Calculated properties

formula  space group  system  method  result  experimental value
Rb2LiIrF6  Fm-3m  gap: HSE06, wavelength: 589, thickness: 500  an independent-particle absorption spectrum (r2SCAN, shifted to HSE06's gap)  Abbe value 76.6  -
Ra2PbPoO6  C2/m  -  r2SCAN with spin-orbit coupling  r²SCAN band gap including spin–orbit coupling 0.13 eV  -
perovskite RbMnF3  Pm-3m  -  r2SCAN  magnetic moment per atom 0.00 μ_B/atom  -
strontium dibromide  P21/c  -  the RPA on the volume (on PBEsol's orbitals)  RPA atomic volume 33.40 Å^3/atom  SrBr2 (P4/n): volume = 32.22 Å³/atom (diffraction)